With AM05, we obtain for wurtzite boron nitride a mean electronic relative permittivity of 4.635, a long-wavelength refractive index (mean over directions) of 2.153 and a birefringence (extraordinary less ordinary index) of 0.038. As measured, BN (hexagonal layered (hBN), P63/mmc) has a size of the birefringence of 0.9 (single crystal, at 250 nm, optically negative, imaging spectroscopic ellipsometry). As measured, BN (zinc blende, F-43m) has a refractive index of 2.1 (300 K, infrared). As measured, BN (zincblende, F-43m) has an electronic permittivity of 4.46 (300 K). Calculations on a neutral As monovacancy (V(As)) (next to 3 Al and 1 Ga) in CuPt-ordered Ga0.5Al0.5As (pure-element reservoirs, 28-atom supercell) with LDA (remark: doubtful: it includes the strain energy of another functional's geometry) yield a defect formation energy of 4.34 eV. Calculations on the (001) surface of rutile HfO2 (P42/mnm) (9.6 Å film) with rVV10 (remark: doubtful: it includes the strain energy of another functional's geometry) yield a surface energy of 2.10 J/m2. Calculations on Ga-site Cd (Cd(Ga)) in ScCu2GaO4 (P-3m1, No. 164) (1 out of 4) with r²SCAN yield a substitution energy of 2.43 eV. With PBEsol, we obtain for the (110) surface of Pd2LiBi (Fm-3m) (4.6 Å film) a surface energy of 0.67 J/m2. With r²SCAN, we obtain for NaLiSrGeS4 (I-4, No. 82) (remark: doubtful: the cell and its end members may not have kept one structure) an energy of mixing from Li2SrGeS4 and Na2SrGeS4 in the I-42m structure of -4.952 meV/atom. With optB88-vdW, we obtain for Sn-site Si (Si(Sn)) in SrAlSnH (P3m1, No. 156) (1 out of 9) (remark: doubtful: it includes the strain energy of another functional's geometry) a substitution energy of 0.11 eV. With LAK, we obtain for the (100) surface of Ru2GeSi (P21) (14.4 Å film) a work function of 4.49 eV. Calculations on a neutral S antisite on the Mo site (S(Mo)) (next to 6 Se) in MoSSe (P-6m2, No. 187) (calculated in a cell of 24 atoms) with rVV10 (remark: doubtful: the moment doesn't fit the electron count, so bands are partly filled on this k-mesh) yield a net spin moment of the cell of 0.615 μB and a largest spin moment on one atom of 0.227 μB. With PBEsol, we obtain for the (11-20) surface of ordered Mg0.5Zn0.5Te (P3m1, No. 156) (t_film = 11.0 Å) a computed band gap of 2.08 eV. Calculations on the (001) surface of B27-titanium monoboride (t_film = 4.6 Å) with PBE yield a work function of 3.84 eV. With HSEsol, we obtain for the (11-20) surface of ordered AlP0.5Sb0.5 (P3m1, No. 156) (t_film = 6.1 Å) a computed smallest direct gap of 1.448 eV.